DFT results

Within HSE06, the (010) surface of NiTi [Pnma] (4.1 Å film) is found to have a work function of 4.32 eV. A neutral Mg-site vacancy (VMg) (next to 12 Co and 4 Mg) in Mg3NbCo8 [No. 156] (36-atom simulation cell) was studied in PBEsol (remark: doubtful), where its net spin moment of the cell equals 25.41 μB. Within PBEsol, a neutral Zr vacancy (site 2 of 2) in ZrO2 [C2/m] (36-atom cell, O-rich) (remark: doubtful: two programs disagree under PBEsol) is found to have a defect formation energy of 6.86 eV. CsPbInBrCl5 [No. 1] was studied in r2SCAN (remark: doubtful), where its hole mass (harmonic mean over directions) equals 7.499 m_e. Hf4GaSi [No. 97] was studied in HISS, where its volume equals 19.2 Å³/atom. A Mn substitutional on In (MnIn) in InN (Mn doping level: 12.5%) was studied in OFR2, where its net spin moment of the cell equals 3.972 μB and its largest spin moment on one atom equals 3.569 μB. the Au2In3 (0001) surface [No. 194] (13.2 Å slab) was studied in PBEsol, where its calculated band gap equals 0.00 eV. Within HSE06, the (100) surface of RhPd4Ni4 [I4/mmm] (7.9 Å film) (remark: doubtful: it includes the strain energy of another functional's geometry) is found to have a surface energy of 1.37 J/m2. Within Stillinger-Weber (force field), Cd5HgS3Te2Se [No. 8] is found to have a bulk modulus of 53 GPa. Within PBEsol, Si substituting for Ga in Y2PdGa [P4/mmm] (1 in 8) is found to have a density of states within about 0.4 eV of the Fermi level of 0.588 states/eV per atom. A Cu substitutional on Mg (CuMg) (13-fold site) in Mg6CoSn2 [No. 189] (substitution level 1/18) was studied in HSE03, where its density of states within about 0.4 eV of the Fermi level equals 0.307 states/eV per atom. Sr2GdO4 [No. 55] was studied in PBEsol, where its lowest optical phonon at the zone centre (negative if imaginary) equals 80.11 cm⁻¹. Within HSE06, a neutral N vacancy (site 2 of 2) in Ti5CN4 [I4/mmm] (50-atom cell) is found to have a density of states within about 0.4 eV of the Fermi level of 0.309 states/eV per atom. YCo2AlC [No. 63] was studied in r²SCAN+rVV10, where its energy of formation equals -0.38 eV/atom. Within vdW-DF-C09, a B substitutional on Ge (BGe) in Tl2GeSe3 [No. 2] (substitution level 1/6) (remark: doubtful: it includes the strain energy of another functional's geometry) is found to have a substitution energy of 0.66 eV. An In substitutional on Al (InAl) (6-fold site) in Pt2Al3 [No. 164] (substitution level 1/27) was studied in SCAN, where its density of states within about 0.4 eV of the Fermi level equals 0.183 states/eV per atom. Within r²SCAN+D3(BJ), AgBSe2 [No. 2] is found to have a volume of 24.1 Å³/atom. Within WC, a Cu substitutional on Si (CuSi) in D88 Ti5Si3 (Cu doping level: 16.7%) is found to have a density of states within about 0.4 eV of the Fermi level of 0.850 states/eV per atom. A Zn substitutional on Cu (ZnCu) in CuSnSb [No. 216] (substitution level 1/8) was studied in HSE06 (remark: doubtful: it includes the strain energy of another functional's geometry), where its substitution energy equals 0.33 eV. A Ru substitutional on Mn (RuMn) in MnGa4 [No. 166] (substitution level 1/6) was studied in PBEsol+DMFT, where its largest lasting moment of a d shell in the paramagnet equals 0.792 μB and its largest instantaneous moment of a d shell equals 2.026 μB. CrRh2Co [I4/mmm] was studied in PET-OMat-S (machine-learned potential), where its energy of formation equals -0.03 eV/atom. Within TASK, the (110) surface of Cd2HgTe3 [Cmc21] (13.8 Å film) is found to have an electron affinity of 3.60 eV. Within r2SCAN, an Y substitutional on Ca (YCa) in CaLu2O4 [No. 63] (substitution level 1/4) is found to have a lattice constant a of 3.219 Å, a lattice constant b of 10.74 Å, a lattice constant c of 10.70 Å, a mean distance from the doped site to its 6 nearest neighbours of 2.371 Å and a change in volume per atom of -0.886 %. Within r2SCAN, a neutral As-site vacancy (VAs) (site 1 of 5) in InAl5As5Sb [No. 8] (36-atom cell, μ_i = μ_i(pure element)) (remark: doubtful) is found to have a defect formation energy of 4.22 eV. Within HSE12s, Co4Fe3Ni [No. 115] is found to have a net moment of 2.18 μB/atom. Within r2SCAN, the ilmenite-type ZnSnO3 (0001) surface (4.7 Å slab) is found to have an electron affinity of 3.77 eV. LaZr2Ga2 [No. 139] was studied in r2SCAN, where its energy of formation equals -0.49 eV/atom. Within PBEsol, Sc6ZnBi2 [No. 189] (remark: without LO-TO splitting) is found to have a top optical phonon of 229 cm-1. Within HSE06, the Mg6Y2Zr (11-20) surface [No. 191] (8.9 Å slab) is found to have a density of states within about 0.2 eV of the Fermi level of 0.970 states/eV per atom. Experiment gives MgSiAs2 (I-42d) an optical gap of 1.83 eV (at an unstated temperature). chalcopyrite MgSiAs2 [I-42d] was studied in DD-r²SCANH, where its calculated widest gap near the Fermi level equals 2.037 eV and its calculated gap between filled and empty levels equals 2.037 eV. Within r²SCAN+rVV10, ZrNiGe [No. 186] is found to have an energy of formation of -0.85 eV/atom. CrAsTe [No. 198] was studied in HSE06, where its calculated band gap equals 1.20 eV.